Crystal  Symmetry  System  Method  Remark  Result  experimental value
hexagonal Nb4P2O  P-6m2, #187  pressurized to 2 GPa  rSCAN  -  electronic DOS in a window of about ±0.2 eV centered on the Fermi energy 0.440 states/eV per atom  -
CdSiMoO6  P312  -  BLYP  -  computed band-gap energy 1.75 eV  -
trigonal B6PN5  P31m, #157  -  GFN1-xTB (tight binding)  -  atomic volume 6.8 A^3/atom  -
tetragonal NdMn2AlSn  P4/nmm, #129  -  PBE  -  formation energy -0.04 eV per atom  -
LiIrGa2  Fm-3m  +1.5% biaxial strain in the (001) plane  SevenNet-0 (machine-learned potential)  -  atomic volume 14.2 A^3/atom  unstrained LiIrGa2 (Fm-3m): volume = 13.53 Å³/atom (diffraction)
Fe4C  Pm-3m  on the lattice of Fe4N  PBEsol  -  magnetic moment per atom 1.47 μ_B/atom  -
orthorhombic Mg3PAs  Pmm2, #25  -  WC  -  atomic volume 22.8 A^3/atom  -
Ga4SeS3  P3m1  -  r²SCAN+D3(BJ)  doubtful: it includes the strain energy of another functional's geometry  formation energy -0.79 eV per atom  -
tetragonal AlNbCo6  P4/mmm, #123  -  SevenNet-l3i5 (machine-learned potential)  -  atomic volume 11.8 A^3/atom  -
orthorhombic Sr2InVS6  Pmm2, #25  pressurized to 2 GPa  PBEsol  -  computed band-gap energy 0.00 eV  -
GaAlO3  R32  +0.5% biaxial strain in the (0001) plane  PBEsol  -  computed lowest direct band-gap energy E_dir 4.074 eV  GaAlO3 (alloy, R-3c): band gap = 6.45 eV (film, XPS energy-loss onset)
rhombohedral La2NiZnO6  R-3, #148  ε_[0001] = +1.5%, uniaxial  PBEsol  doubtful  static relative permittivity 30.2  -